compound  symmetry  case  lab value  method  remark  calculated energy band gap [eV]
Ba4Sr6PdPt  Pmmm  1 + 1 superlattice  -  LDA (VWN)  -  0.0
VPdIr4  No. 12  -  -  GGA-PBEsol  -  0.0
europium hydride chloride (EuHCl)  No. 129  -  -  HSE06  -  1.8
ordered Zn0.5Cd0.5CN2  No. 166  1 + 1 superlattice  -  rVV10  -  2.1
CuPN2  No. 122  -  -  r²SCAN  -  2.2
ordered KAu2As0.5P0.5  No. 7  2 + 2 superlattice  -  HSE03  -  1.0
Mg2Ag3In  No. 164  -  -  HSE06  -  0.0
ordered Pd3Se0.5S0.5  No. 12  2 + 2 superlattice  -  HISS  -  0.0
ZrSnS2Se2  Cm  -  -  HSE06+D3(BJ)  doubtful  0.4
niobium(IV) telluride (NbTe2)  No. 187  -  NbTe2 (phase not stated): band gap 0 eV (metallic, no gap)  HSEsol  -  0.0
manganese disulphide (MnS2)  No. 194  -  MnS2 (Pa-3): band gap 2.0 eV (approximate value quoted from Zhou et al.)  HLE17  -  0.0
ordered Al0.5Ga0.5N  No. 160  2 + 2 superlattice  -  HSE06  -  3.9
Bi2VSbO8  P2/c  2 + 2 superlattice  -  TM  -  2.1
ordered MgSn0.5Ge0.5O3  No. 12  1 + 1 superlattice  -  revM11  -  10.1
TlRbLi2TeSe  No. 6  4 + 4 superlattice  -  CAM-B3LYP  -  4.4
CuPt-type In0.5Ga0.5As  -  -  In0.5Ga0.5As (alloy, F-43m): band gap 0.72 eV (polycrystal, 300 K, direct, n = 5e16 to 2.5e18 cm-3, photoconductivity)  HSE06  -  0.5
Cs2MnCdBr6  No. 187  2 + 2 superlattice  -  PBEsol+DMFT  not the ground state  3.3
MoBO4  No. 82  -  -  HSE06  -  2.1
Ga2BiSb  P-4m2  2 + 2 superlattice  -  HSE06  -  0.0
Zr8NiPtAlGa  No. 75  2 + 2 superlattice  -  HSE03  -  0.0
TbYCuInC  Pmm2  2 + 2 superlattice  -  HSE06  -  0.0
TaTiCo6  No. 129  2 + 2 superlattice  -  GGA-PBEsol  -  0.0
ZrPdCuIn  No. 131  -  -  LDA  -  0.0
MnFeCo2Si2  No. 26  1 + 1 superlattice  -  HSE06  -  0.0